{"formula": "CdSn2As2", "sg": "R-3m", "xc": "r²SCAN+rVV10", "theoretical density [g/cm3]": 6.84, "energy relative to competing phases [meV atom⁻¹]": 40, "cohesive energy (E_coh) [eV atom⁻¹]": 2.96, "density of states at the Fermi energy [per eV per atom]": 0.26}
{"formula": "strontium dioxide", "sg": "#139", "measured": "volume 13.76 Å³/atom (diffraction)", "xc": "r2SCAN", "volume [Å3/atom]": 13.9}
{"formula": "cadmium tin diphosphide chalcopyrite", "xc": "the RPA on a reaction (on r²SCAN's orbitals, with some energies from r²SCAN)", "remark": "with the correction of another form of a product", "RPA energy released on O₂ uptake [eV per molecule]": 6.33}
{"formula": "AsCdCrO₅", "sg": "#15", "xc": "derived from the RPA on the spins' coupling (on r²SCAN+U's orbitals)", "ΔE_RPA = E(FM) − E(lowest antiparallel order) [meV per magnetic atom]": 28}
{"formula": "B₂Fe₃", "sg": "#127", "xc": "r²SCAN with spin-orbit coupling in second variation", "μ_orb of the most magnetic atom (r2SCAN) [μB]": 0.052}
{"formula": "strontium nitride iodide(101̄4)", "sg": "#166", "xc": "r2SCAN", "E_vac − E_VBM [eV]": 3.48}
{"formula": "VCrGeC", "sg": "P-3m1", "xc": "PBEsol", "rigidity modulus [GPa]": 103, "tensile modulus [GPa]": 267}
{"formula": "I₂STl₄", "sg": "#55", "xc": "r²SCAN+rVV10", "B0 [GPa]": 16}
{"formula": "Hg₂S₃Zn", "sg": "#36", "xc": "HSE06", "calculated minimum direct band gap [eV]": 1.29, "bandgap calculated with spin–orbit coupling (SOC) [eV]": 1.29}
{"formula": "Sr5FeMo4O15", "sg": "C2/m", "xc": "PBEsol+DMFT at 600 K, paramagnetic", "maximum root-mean-square z component of the instantaneous local moment in DMFT [μB]": 4.74, "largest PM-state long-lived site magnetic moment along one axis calculated with DMFT [μB]": 4.71, "DMFT-calculated electronic gap of the paramagnet [eV]": 0.0}
{"formula": "Ca3Bi2O", "sg": "Cmcm", "xc": "r²SCAN+rVV10", "volume [Å3/atom]": 26.3}
{"formula": "CoHf₂In", "sg": "#225", "case": "double counting: fixed, bands: pbesol, kelvin: 600", "xc": "PBEsol+DMFT at 600 K with a fixed double counting, paramagnetic", "DMFT-calculated electronic gap of the paramagnet [eV]": 0.0, "ratio of the DMFT effective mass to the band mass": 2.44, "coefficient of the T-linear electronic heat capacity per formula unit in DMFT [mJ/(mol K²)]": 29.0, "largest PM-state long-lived site magnetic moment along one axis calculated with DMFT [μB]": 1.63, "maximum root-mean-square z component of the instantaneous local moment in DMFT [μB]": 1.89}
{"formula": "Cd₂O₃Zn", "sg": "#44", "xc": "HSE06", "calculated energy gap [eV]": 1.26}
{"formula": "Co₄Ga₁₁Mn₉", "sg": "#12", "xc": "r2SCAN", "B0 [GPa]": 102}
{"formula": "BPSi₂", "sg": "#115", "xc": "r2SCAN", "magnetic moment per atom [μ_B/atom]": 0.00}
{"formula": "AgCs₂F₆Tl(210)", "sg": "#225", "xc": "r²SCAN+rVV10", "γ_surf [J/m^2]": 0.50}